{"formula": "strontium hexaferrite (SrM)", "xc": "r2SCAN", "remark": "the highest of several in any direction; with HSE06's ε∞", "zone-centre longitudinal optic mode frequency [cm⁻¹]": 733}
{"formula": "barium neodymium titanium oxide (BaNd2Ti3O10)", "sg": "P21/m", "xc": "HSE06", "remark": "it relaxed far from the starting structure", "a-axis length [angstrom]": 7.670, "cell parameter along the b axis [angstrom]": 7.594, "unit-cell edge length c [angstrom]": 14.492, "angle β between lattice vectors a and c [°]": 97.64}
{"formula": "CaTi2O4-type magnesium chromite", "xc": "LDA", "calculated direct gap Eg^dir [eV]": 1.04, "expt.": "MgCr2O4 (Fd-3m): optical gap = 1.95 eV (nanostructure, diffuse reflectance)"}
{"formula": "antimonic oxide", "sg": "C2/c", "case": "r2SCAN-optimized structure", "xc": "diffusion Monte Carlo", "cohesive energy [eV atom⁻¹]": 4.30, "expt.": "cohesive energy = 4.2 eV per atom"}
{"formula": "rock-salt calcium monotelluride", "xc": "vdW-DF3-opt2", "mean atomic volume [Å3/atom]": 31.6, "expt.": "volume = 31.93 Å³/atom (diffraction)"}
{"formula": "intermetallic YAg2", "sg": "I4/mmm", "xc": "r2SCAN+D4", "formation enthalpy [eV atom⁻¹]": -0.31, "expt.": "formation enthalpy = -79.8 kJ/mol, or -0.2757 eV/atom (high-temperature direct synthesis calorimetry)"}
{"formula": "NaSi3BO8", "sg": "P-1", "xc": "r2SCAN+D4", "mean atomic volume [Å3/atom]": 11.2, "expt.": "volume = 11.33 Å³/atom (diffraction)"}
{"formula": "L12-ordered IrMn3", "xc": "revPBE+D3", "mean atomic volume [Å3/atom]": 12.1}
{"formula": "trigonal lithium metaniobate", "xc": "B3LYP", "high-frequency dielectric constant": 4.53, "expt.": "electronic permittivity = 4.5 (single crystal, at 1060 nm, square of refractive index at 1.06 um)"}
{"formula": "θ-Al13Fe4", "xc": "rVV10", "spin magnetic moment μS on the iron atom [μ_B]": 0.00}
{"formula": "H-form phosphoric anhydride", "xc": "LDA", "mean atomic volume [Å3/atom]": 13.4, "expt.": "volume = 14.48 Å³/atom (diffraction)"}
{"formula": "FeLa4Sb2S10", "sg": "Pbcm", "xc": "r2SCANh", "remark": "in its own antiferromagnetic order", "net magnetization [μB per atom]": 0.00}
{"formula": "phenakite-type dilithium tetrafluoroberyllate", "xc": "vdW-DF2", "mean atomic volume [Å3/atom]": 11.2, "expt.": "volume = 10.82 Å³/atom (diffraction)"}
{"formula": "magnesium aluminium oxide spinel", "xc": "PBE+D3", "vL [km s⁻¹]": 9.51, "transverse sound velocity [km s⁻¹]": 5.27, "Debye temperature (ΘD) [K]": 811, "expt.": "longitudinal speed of sound = 9.794 km/s (spinel, single crystal, 298 K, natural spinel disordered by heat treatment, isotropic average from single-crystal elastic constants, resonant ultrasound), transverse speed of sound = 5540 m/s (spinel, polycrystal), Debye temperature = 862 K (300 K, from elastic constants, derived from measured elastic moduli at T)"}
{"formula": "K3Ta2AsS11", "sg": "Cc", "xc": "r2SCAN+D3", "mean atomic volume [Å3/atom]": 24.3, "expt.": "volume = 24.22 Å³/atom (100 K, diffraction)"}
{"formula": "TlSe-type thallium monosulfide", "case": "based on the r²SCAN-rVV10 crystal structure", "xc": "QSGW", "calculated bandgap [eV]": 1.66, "expt.": "band gap = 0.9 eV"}
{"formula": "BiCsGeS4", "sg": "P21/c", "xc": "r2SCAN-L", "formation enthalpy [eV atom⁻¹]": -0.77}
{"formula": "silver gold telluride (AgAuTe4)", "sg": "P2/c", "xc": "PET-OMAD, harmonic, on a structure that the potential relaxed and DFT didn't", "remark": "without LO-TO splitting", "highest phonon wavenumber at q = 0 (without LO–TO splitting) [cm⁻¹]": 163, "expt.": "highest zone-centre phonon = 158 cm⁻¹ (300 K, polarized Raman)"}
{"formula": "potassium copper thorium sulfide (K3Cu3Th2S7)", "sg": "Cmcm", "xc": "r2SCAN+rVV10", "formation enthalpy [eV atom⁻¹]": -1.53}
{"formula": "palladium monoselenide", "sg": "P42/mbc", "case": "r2SCAN-optimized structure", "xc": "B3LYP", "calculated bandgap [eV]": 1.21, "expt.": "PdSe (B34, P42/m): band gap = 0.2 eV (polycrystal, thermal gap, n-type)"}
{"formula": "Cs2W3O12Te", "sg": "P63", "xc": "r2SCAN+rVV10", "G (polycrystalline average) [GPa]": 34.4, "polycrystalline elastic modulus E [GPa]": 87.5, "Poisson's ratio (polycrystalline average)": 0.273, "second-order elastic constant C11 [GPa]": 170, "second-order elastic constant C12 [GPa]": 67.1, "second-order elastic constant C13 [GPa]": 34.7}
{"formula": "chromium germanide (Cr5Ge3)", "sg": "I4/mcm", "xc": "r2SCAN", "formation enthalpy [eV atom⁻¹]": -0.01}
{"formula": "L21-AlTiNi2", "xc": "RPBE", "mean atomic volume [Å3/atom]": 13.2}
{"formula": "zinc aluminate spinel", "xc": "PBE", "formation enthalpy [eV atom⁻¹]": -2.60, "expt.": "formation enthalpy = -2071.1 kJ/mol (cubic, 298 K)"}
{"formula": "Sr4V2O4(Se2O5)(SeO3)4", "sg": "Fdd2", "case": "on the r2SCAN structure", "xc": "LC-ωPBE", "calculated bandgap [eV]": 9.68, "expt.": "band gap = 2.66 eV (powder, UV-vis diffuse reflectance)"}
{"formula": "kagome-staircase nickel orthovanadate", "xc": "LDA", "bulk modulus B [GPa]": 166, "expt.": "bulk modulus = 139 GPa (orthorhombic kagome staircase, 298 K, third-order Birch-Murnaghan fit, synchrotron X-ray diffraction)"}
{"formula": "orthorhombic silicon(IV) selenide", "sg": "Ibam", "xc": "rev-vdW-DF2", "calculated bandgap [eV]": 1.44, "expt.": "SiSe2 (phase not stated): band gap = 2.4 eV"}
{"formula": "L21 InTiNi2", "xc": "revTPSS", "formation enthalpy [eV atom⁻¹]": -0.38, "expt.": "formation enthalpy = -114 kJ/mol (by high-temperature direct reaction calorimetry)"}
{"formula": "cubic cadmium difluoride", "xc": "optB86b-vdW", "bulk modulus B [GPa]": 105, "expt.": "bulk modulus = 106 GPa"}
{"formula": "Fe2BP3O12", "sg": "P63/m", "xc": "PBE", "formation enthalpy [eV atom⁻¹]": -1.95}
{"formula": "Ba3Er2P4S16", "sg": "Pbcn", "xc": "SCAN", "formation enthalpy [eV atom⁻¹]": -1.38}
{"formula": "Sc2Cu2Sr3O5S2", "sg": "I4/mmm", "xc": "r2SCAN+D3", "formation enthalpy [eV atom⁻¹]": -2.70}